Calculated properties

crystal & symmetry & method & largest spin magnetic moment in an atom-centered sphere [μB] & measured \\
\hline
Pt$_3$MnLa$_2$Ge$_4$ & P$\bar{4}$m2 & r2SCAN & 3.88 & - \\
Np$_2$Li$_3$NaSe$_6$ & C2/m & r2SCAN & 3.00 & - \\
AgCa$_5$O$_6$ & C2/m & r2SCAN & 0.37 & - \\
W$_2$GdFrO$_8$ & C2/c & r2SCAN+U & 6.89 & - \\
Co$_4$LaSr$_3$O$_{12}$ & Pm & r2SCAN+U & 0.98 & - \\
Rb$_3$FeP$_2$O$_8$ & C2/m & r2SCAN+U & 4.10 & - \\
Al$_3$Co$_4$Ge & Pmmm & r2SCAN & 0.78 & - \\
B19 TiAu & Pmma & r2SCAN & 0.97 & ordered moment 0.15 μB (orthorhombic Pmma, for Ti, neutron diffraction) \\